Computed values

PdAu (Pm-3m)
functional: PBE
cell volume per atom: 17 A^3/atom

Mg4TeSe3 (R3m)
functional: PBE
unit cell dimension a: 4.324 Å
lattice constant c: 42.47 Å
crystallographic density D_x: 3.345 g cm⁻³
mean NN distance: 2.617 Å
separation of the closest pair of atoms: 2.594 Å

CuAlTe2 (R3m), neutral Li_i, pure-element reservoirs, 28-atom supercell
functional: RPBE
remark: doubtful: it includes the strain energy of another functional's geometry
formation enthalpy: -0.1 eV

zinc-blende CdTe (F-43m)
functional: PBE0
calculated energy gap: 2.0 eV
expt.: band gap = 1.5 eV (zinc blende)

wurtzite CdS
functional: PBE+D3
calculated energy gap: 1.1 eV
expt.: band gap = 2.4 eV (greenockite)

O1-CoO2 (P-3m1)
functional: HSE06
net magnetic moment μ: 0.3 μB/atom

Ti3CoPd2Ge3 (Amm2), (010) face, film thickness 17.2 Å
functional: PBE
density of states within about 0.2 eV of the Fermi energy: 0.765 states/eV per atom

Bi3SbTe6, neutral Sb_Bi (site 3 of 3) in a sheet, 20-atom supercell
functional: PBE
conduction band minimum below the vacuum level: 4.5 eV

CsCl-type LiPd (Pm-3m), (110) face, film thickness 10.4 Å
functional: r2SCAN
calculated energy gap: 0.0 eV

Ga2PAs (P3m1), (11-20) face, film thickness 3.9 Å
functional: PBE+D3(BJ)
conduction band minimum below the vacuum level: 3.6 eV

LaSn2 (Cmmm), (100) face, film thickness 4.5 Å
functional: PBEsol
density of states within about 0.2 eV of the Fermi energy: 0.873 states/eV per atom

ZrO2 (P4_2/nmc)
functional: rigid-ion Morse (force field)
remark: doubtful: this method may have relaxed the cell to another structure than the given one
cell volume per atom: 11 A^3/atom
expt.: volume = 11.16 Å³/atom (diffraction)

rock-salt AgCl, (001) face, film thickness 5.6 Å
functional: r2SCAN
E_vac − E_VBM: 6.0 eV
expt.: AgCl (Fm-3m): ionisation energy = 6 eV (photoemission threshold)

Zr2CN (R-3m)
functional: MACE-MPA-0 (machine-learned potential)
E_f: -1.4 eV per atom

ZnHgSTe (P3m1), (11-20) face, film thickness 8.6 Å
functional: PBE+D3
E_vac − E_VBM: 5.6 eV

SrAuSi3 (I4mm), (100) face, film thickness 8.8 Å
functional: PET-OMat-S (machine-learned potential)
specific surface energy: 0.6 J m-2